DFT results

Calculations on cubic barium ruthenate (+2% [111] uniaxial strain, lateral dimensions fixed) with DFT-PBE (remark: doubtful) yield a net magnetic moment μ of 0.37 μ_B/atom. In the lab, unstrained BaRuO3 (3C cubic perovskite, Pm-3m) shows a saturation moment per atom of 0.16 μB.
Calculations on MnFeNi6 [P4/mmm, #123] with PET-OMat-S (machine-learned potential) yield a bulk modulus of 180 GPa.
With SevenNet-0 (machine-learned potential), we obtain for Ag4FCl3 [P4/mmm, #123] (remark: without LO-TO splitting) a highest-frequency Γ mode without LO–TO splitting of 257 cm-1.
Calculations on Cd3SiGe2N6 [C2/m, #12] with HSE06@PBE yield a theoretical smallest direct gap of 2.352 eV.
With BLYP, we obtain for ScF3 (scandium fluoride) [Pm-3m, #221] a theoretical smallest direct gap of 6.541 eV.
With DFT-PBEsol, we obtain for Mg4NSbCl2 [I-4m2, #119] a volume of 19.4 Å3/atom.
Calculations on RbAlO2 (rubidium aluminate) [Fd-3m, #227] ((001) in-plane biaxial strain of +2.4%) with RPBE yield a volume of 17.5 Å3/atom. Experiment gives unstrained RbAlO2 (Fd-3m) a volume of 15.47 Å³/atom (diffraction).
With EAM (force field), we obtain for C15 MgCu2 a volume of 15.2 Å3/atom. In the lab, MgCu2 (Fd-3m) shows a volume of 14.42 Å³/atom (diffraction).
Calculations on GaAlSb2 [R3m] (+1.12% shear strain between [1-100] and [11-20]) with DFT-PBEsol (remark: without LO-TO splitting) yield a highest-frequency Γ mode without LO–TO splitting of 316 cm-1.
Calculations on Ta5C6 [P6_3/mcm, #193] with DFT-PBEsol yield a unit-cell parameter a of 5.443 angstrom, a lattice parameter c of 10.02 angstrom, a theoretical density of 12.62 g/cc and an avg. NN distance r_NN of 2.190 angstrom.
With DFT (LDA), we obtain for ZrMoMn2Ru4 [R-3m] a net magnetic moment μ of 0.98 μ_B/atom.
With HSE06@PBE, we obtain for ordered Cd0.125Zn0.875S [P3m1, #156] a theoretical band gap of 2.57 eV.